First-principles data

B3LYP gives MnB4 (P21/c) a cell volume per atom of 7.3 A^3/atom. When MnB4 (C2/m) is measured, the volume is 7.33 Å³/atom (diffraction).
AM05 predicts that zinc-blende cadmium(II) selenide (F-43m) has a cell volume per atom of 28.4 A^3/atom. When CdSe (P63mc) is measured, the volume is 28.05 Å³/atom (diffraction).